DFT results

hybrid DFT (HSE06) run on Cu2Al4AsPSe4 (C222) finished: electron band mass = 0.26 mₑ
DFT-PBEsol run on CoFe3Mn2Sc2C2 (Fmmm) finished: net magnetization = 0.40 μB per atom
rVV10 run on hexagonal Sb2Te (P-3m1), P substituting for Te (6-fold site), 1 in 12 finished: density of states N(E) averaged over approximately EF ± 0.4 eV = 0.214 states/eV per atom
DFT (r2SCAN) run on Al3AuSc2 (P6_3/mmc) finished: cell parameter a = 5.373 angstrom, c-axis lattice parameter = 8.550 angstrom, D_calc = 5.715 g cm⁻³, mean nearest-neighbour distance = 2.784 angstrom, smallest interatomic separation = 2.616 angstrom
DFT-PBEsol run on Sr2BaTe2S (C2/c) finished: compression modulus = 38 GPa
hybrid DFT (HSE06) run on LuLiS2 (R-3m), neutral V_{Li} defect, 28 atoms per supercell finished: calculated largest spacing between adjacent energy levels near the Fermi level = 3.016 eV, calculated energy separation between the highest filled and lowest empty states = 0.000 eV
DFT (r2SCAN) run on Ta2Ge (Pnma), (1 0 0) slab, d_slab = 13.6 Å finished: density of states N(E) averaged over approximately EF ± 0.2 eV = 0.494 states/eV per atom
DFT-PBEsol run on LaAu2ZnAl, (100) film, about 8 Å thick, with Si for the outermost Al finished: density of states N(E) averaged over approximately EF ± 0.2 eV = 0.561 states/eV per atom
hybrid DFT (HSE06) run on Co2FeMn (P4/mmm) finished: density of states N(E) averaged over approximately EF ± 0.4 eV = 0.412 states/eV per atom, spin polarisation of the electronic states near the Fermi level = -51.15 %, maximum local spin moment = 3.711 Bohr magnetons
DFT (r2SCAN) run on Zn3Rh2La (P6/mmm) finished: density of states N(E) averaged over approximately EF ± 0.4 eV = 0.490 states/eV per atom
LAK run on anatase TiO2 (I41/amd), (110) surface, 6.7 Å film finished: ionization energy = 6.88 eV; vs experiment: TiO2 (anatase, I41/amd): ionisation energy = 7.3 eV (valence band maximum relative to vacuum)
MACE-MPA-0 (machine-learned potential) run on moganite (silicon dioxide) finished: V/N = 13.8 Å^3/atom; vs experiment: volume = 12.67 Å³/atom (298 K, diffraction)
DFT-PBEsol run on HgCu2GeS3Te (Cm), (0 1 0) slab, d_slab = 7.9 Å finished: ionization energy = 5.35 eV
DFT-PBEsol run on In2AlPSb2 (I-4m2), (100) surface, 6.6 Å film finished: γ_surf = 0.59 J m-2
r2SCAN+rVV10 run on Sn4CuCo2 (R-3m), (10-11) slab, d_slab = 3.5 Å (remark: doubtful) finished: density of states N(E) averaged over approximately EF ± 0.2 eV = 0.776 states/eV per atom
DFT (r2SCAN) run on PbSn2Te3 (Immm), (010) surface, 9.5 Å film finished: conduction band minimum below the vacuum level = 3.75 eV